Computed values

Task: estimate the SOGGA result for orthorhombic Cr2Hf3In3 (Immm) (remark: not the ground state; doubtful: it includes the strain energy of another functional's geometry).
Answer: energy of formation 0.08 eV per atom

Q: What does GGA-PBEsol give for tetragonal Cu2FeMnTe4 (P-42m)?
A: The energy of formation is -0.05 eV per atom.

Q: What does r2SCAN+rVV10 give for Fe3CoNi8 (Cmmm) (+1% biaxial strain in the (001) plane)?
A: The net moment is 1.38 μB per atom.

When AsY (Fm-3m) is measured, the volume is 24.21 Å³/atom (diffraction).
Task: estimate the DFT-LDA result for rock-salt AsY (Fm-3m).
Answer: volume 23.1 Å³ per atom

Q: What does r²SCAN give for Sr3Sc2Cu2O5Se2 (I4/mmm)?
A: The energy of formation is -2.65 eV per atom.

Q: What does MACE-MPA-0 (machine-learned potential) give for monoclinic AlGaTa16 (C2/m) (at p = 2.5 GPa)?
A: The volume is 17.7 Å³ per atom.

In experiments on AlGa2N3 (alloy, P63mc), the band gap is 4.09 eV (film, photoluminescence peak).
Task: estimate the HSE06@PBE result for orthorhombic AlGa2N3 (Cmc21) ([001] axis strained uniaxially by -3%).
Answer: computed band gap 4.03 eV

Task: estimate the MACE-MPA-0 (machine-learned potential) result for monoclinic Au5Pt (P2/m).
Answer: volume 17.6 Å³ per atom

Task: estimate the r²SCAN result for monoclinic BaHfO8Sb2 (C2/m) (ε_biax = +1.5% in the (001) plane).
Answer: volume 17.3 Å³ per atom

Q: What does HSE give for monoclinic Ga4S4SeTe (C2/m)?
A: The computed band gap is 0.00 eV.

Experiment gives Co0.25Pt0.75 (Pm-3m) a saturation moment per atom of 0.7 μB.
Q: What does DFT-LDA give for tetragonal CoPt3 (I4/mmm)?
A: The net moment is 0.63 μB per atom.

Task: estimate the PET-OMat-S (machine-learned potential) result for Ag2Cu3CoSn2 (Pm) (at 4 GPa).
Answer: volume 15.2 Å³ per atom

Task: estimate the EAM (force field) result for orthorhombic Au2Pt3Ti (Cmmm).
Answer: volume 16.1 Å³ per atom

Task: estimate the HSEsol+SOC result for Ta2W3Ti2 (R-3m).
Answer: density of states within about 0.2 eV of the Fermi level 0.897 states/eV per atom

Task: estimate the N12 result for orthorhombic Nb2ReS8W (Pmm2) (remark: doubtful: it includes the strain energy of another functional's geometry).
Answer: energy of formation -0.78 eV per atom

Q: What does GGA-PBEsol give for NiAuIn (Imma)?
A: The volume is 17.9 Å³ per atom.